AgInTe2 (I-42d) by GLLB-SC => calculated smallest direct gap 0.659 eV; vs measured: smallest direct gap 1.12 eV (300 K, absorption)
CaGe4O9 (No. 5), (010)-plane biaxial strain: +1%, cell clamped out of plane by HSE => calculated smallest direct gap 4.985 eV
Ba4Al6O12Se (No. 217) by HSE => calculated smallest direct gap 3.997 eV
Hf2Sn3S6Se4 (No. 156), under 2 GPa by rev-vdW-DF2 => calculated smallest direct gap 1.036 eV
MgCd5S3Te3 (No. 156) by AM05 (remark: doubtful: the gap is so narrow that the bands may be crossed or inverted) => calculated smallest direct gap 0.070 eV
β-silver gallium oxide, ε_biax = +1% in the (100) plane by B1WC => calculated smallest direct gap 1.657 eV, median energy of the optical transitions 8.380 eV; vs measured: unstrained AgGaO2 (β, cristobalite structure, Pna21): band gap 2.18 eV
YBiO4 (No. 141), (001)-plane biaxial strain: -2.4%, cell clamped out of plane by GGA-PBEsol => calculated smallest direct gap 0.865 eV
ZnTl2CdF6 (No. 123), under 3 GPa by mBEEF => calculated smallest direct gap 4.577 eV
Ga2SeS (R3m), -1% biaxial strain in the (0001) plane by r2SCAN+D3(BJ) => calculated smallest direct gap 2.012 eV
BiSbOSe2 (No. 36) by HSE => calculated smallest direct gap 1.271 eV
Rb2TeCl4Br2 (No. 139) by r²SCAN => calculated smallest direct gap 2.749 eV
C5H10F6N2O4Se2 (No. 14), using the C5H10F6N2O4S2 cell parameters by r2SCAN-L => calculated smallest direct gap 3.963 eV
NaAlSiS4 (I-4), on the lattice of AgAlSiS4 by HSE => calculated smallest direct gap 5.022 eV
aluminium telluride (No. 167) by HSE => calculated smallest direct gap 0.781 eV; vs measured: Al2Te3 (hexagonal, P63mc): band gap 2.3 eV
aluminum(II) oxide (No. 92) by DFT-LDA => calculated smallest direct gap 3.044 eV
AsOF (No. 9), ε_biax = +2% in the (100) plane by HSE06+D3 => calculated smallest direct gap 5.641 eV, hole mass (harmonic mean over directions) 1.646 m_e
C15H7Cl2N4O2 (No. 14), under 0.5 GPa by HSE12s => calculated smallest direct gap 0.485 eV, hole mass (harmonic mean over directions) 0.993 m_e
In6AlAs2Sb5 (Cm) by B1WC => calculated smallest direct gap 0.369 eV
Lu3NbO7 (No. 62) by HSE => calculated smallest direct gap 4.407 eV; vs measured: Lu3NbO7 (alloy, Fm-3m): band gap 3.8 eV (absorption edge in optical transmission)
Ruddlesden–Popper K3Cd2F7 (I4/mmm) by evGW@r2SCAN => calculated smallest direct gap 9.559 eV, median energy of the optical transitions 20.01 eV
Al5NPAs3 (No. 44), using the Ga5NPAs3 cell parameters by HSE => calculated smallest direct gap 1.632 eV
BaCa3Zn2N2As2 (No. 6) by GGA-PBEsol => calculated smallest direct gap 0.839 eV
PdS2Br6 (No. 2), using the PdS2Cl6 cell parameters by N12 => calculated smallest direct gap 1.017 eV
helium (No. 229), under 2 GPa by rVV10 => calculated smallest direct gap 19.25 eV